Simulation summary

Within r²SCAN+rVV10, In2GeSe (I4_1/amd) is found to have a volume of 23.5 Å³/atom.

α-MnAs was studied in r2SCAN, where its volume equals 17.4 Å³/atom. In experiments on MnAs (Pnma), the volume is 16.73 Å³/atom (diffraction).

Within r²SCAN+rVV10, Ca2Pd2Sn (C2/c) is found to have a volume of 22.5 Å³/atom.

Within HSE06, K2MoO4 (C2/m) is found to have a volume of 18.6 Å³/atom. In experiments on K2MoO4 (C2/m), the volume is 18.21 Å³/atom (diffraction).

Within r²SCAN+rVV10, CaSbS2Br (Pnma) is found to have a volume of 26.4 Å³/atom.

Within r2SCAN, AuHf8Zr7O32 (P1) is found to have a volume of 11.3 Å³/atom.

Within r²SCAN+rVV10, Te2O3F2 (P-1) is found to have a volume of 14.2 Å³/atom.

Within r2SCAN, Ca7Tl3N2 (Cmmm) is found to have a volume of 24.5 Å³/atom. In experiments on it, the volume is 24.67 Å³/atom (diffraction).

Sr2(CN2)F2 (Cmce) was studied in r²SCAN+rVV10, where its volume equals 14.7 Å³/atom.

Within r2SCAN, CaYAlO4 (R3m) is found to have a volume of 13.3 Å³/atom.

Sc6S5 (C2/m) was studied in r2SCAN, where its volume equals 18.7 Å³/atom.

AgRhS2 (R3m) was studied in r2SCAN, where its volume equals 18.2 Å³/atom.